Task: estimate the HSE result for cubic Al5Bi3O12 in No. 230.
Answer: magnetic moment 0.00 μB/atom

Task: estimate the r²SCAN result for tetragonal FeNi4O5 in No. 87.
Answer: bulk modulus 210 GPa

Q: What does r2SCAN, initial state alone give for tetragonal CdCu2SiS4 in No. 121 (element: S)?
A: The mean initial-state estimate of the S 2p3/2 binding energy is 161.57 eV and the range of the initial-state estimates of S 2p3/2 over the sites is 0.00 eV.

Task: estimate the r2SCAN+rVV10 result for rhombohedral PbLi2TeO6 in No. 146.
Answer: shear modulus 32 GPa and Young's modulus 84 GPa

Task: estimate the r2SCAN+rVV10 result for orthorhombic Bi3Sr6O (221) in No. 36.
Answer: surface energy 0.48 J/m2

Q: What does r2SCAN+rVV10 give for monoclinic NbPo2 in No. 12?
A: The shear modulus is 21 GPa and the Young's modulus is 54 GPa.

Q: What does HSE give for alpha-CrHgO4?
A: The calculated band gap is 3.00 eV.

Task: estimate the r²SCAN result for orthorhombic Ni4ZnO6 in No. 63.
Answer: volume 9.1 Å³/atom

Q: What does r2SCAN+rVV10 give for the (031) surface of PtRuP8F24 in Amm2 (remark: perhaps lowered by a distortion)?
A: The surface energy is 0.10 J/m2.

Task: estimate the r²SCAN result for the (01-12) surface of GdRh3 in R-3m.
Answer: work function 4.02 eV

Q: What does r²SCAN give for the (001) surface of Co6GeSi in P4/mmm?
A: The surface energy is 2.17 J/m2.

Q: What does r2SCAN+U give for Mn8AlSi15O40 in P1?
A: The density is 4.07 g/cm³ and the energy above competing phases is 84 meV/atom.

Q: What does r2SCAN+rVV10 give for Mg3GeTe in P4/nmm?
A: The volume is 25.6 Å³/atom.

Task: estimate the r2SCAN+rVV10 result for chalcopyrite ZnSiN2 (100).
Answer: surface energy 3.05 J/m2

Task: estimate the HSE result for Cs7Rb2Ag3As2I6 in R-3m.
Answer: calculated band gap 2.32 eV

Task: estimate the r²SCAN result for MnCo10B3 in Fm-3m.
Answer: bulk modulus 206 GPa

Q: What does r2SCAN+U give for monoclinic V2CuO6 in No. 15?
A: The bulk modulus is 48 GPa.

Task: estimate the r²SCAN result for the (010) surface of Sm3BCN4 in Imm2.
Answer: surface energy 1.61 J/m2

Task: estimate the r2SCAN+rVV10 result for monoclinic K2SbOF5 (111) in No. 12.
Answer: surface energy 0.30 J/m2

Task: estimate the r²SCAN result for monoclinic Mg2Si2As3P (210) in No. 5.
Answer: surface energy 0.79 J/m2

Task: estimate the r2SCAN+rVV10 result for tetragonal GaCsTe2 in No. 140.
Answer: density 5.21 g/cm³, energy above competing phases 34 meV/atom and cohesive energy 3.07 eV/atom

Task: estimate the r2SCAN+U result for orthorhombic V2Cr2AlLiO8 in No. 20.
Answer: density 4.38 g/cm³ and energy above competing phases 10 meV/atom

Task: estimate the r2SCAN+rVV10 result for hexagonal Bi2CaSr in No. 187.
Answer: volume 36.7 Å³/atom

Task: estimate the r²SCAN result for MgTa2O6 in P321.
Answer: volume 11.5 Å³/atom
In experiments on MgTa2O6 (P42/mnm), the volume is 11.38 Å³/atom (diffraction).

Task: estimate the r2SCAN+rVV10 result for orthorhombic Ta5BiAg5LiCs12Te20Se4 in No. 22.
Answer: density 5.39 g/cm³, energy above competing phases 45 meV/atom and cohesive energy 3.57 eV/atom

Q: What does r²SCAN give for tetragonal W2B (211) in No. 140?
A: The work function is 4.80 eV.

Q: What does r²SCAN give for orthorhombic Hf13Be12Te12 (001) in No. 59 (remark: on (001), next to Hf)?
A: The barrier to splitting gaseous CH4 in r2SCAN is 0.21 eV, the barrier to splitting adsorbed CH4 in r2SCAN is 0.49 eV, the transition-state energy for splitting CH4 in r2SCAN is 0.21 eV and the energy of CH4's fragments side by side in r2SCAN is -1.28 eV.

Q: What does r²SCAN give for hexagonal Sn5AlMn6Zr in No. 187?
A: The density is 7.32 g/cm³, the energy above competing phases is 21 meV/atom, the cohesive energy is 3.61 eV/atom and the states at Fermi level is 0.55 per eV per atom.

Task: estimate the r²SCAN result for tetragonal Os5Gd2NaSi5 in No. 129.
Answer: density 10.48 g/cm³, energy above competing phases 154 meV/atom, cohesive energy 6.11 eV/atom and states at Fermi level 0.49 per eV per atom

Task: estimate the r²SCAN result for tetragonal Bi2Ta4Zr2Na in No. 139.
Answer: volume 22.5 Å³/atom

Task: estimate the r²SCAN result for tetragonal GaZnRh4CsAs2 in No. 123.
Answer: volume 19.4 Å³/atom

Task: estimate the r²SCAN result for monoclinic GaMgLuCaLi2N4 in No. 11.
Answer: shear modulus 100 GPa and Young's modulus 237 GPa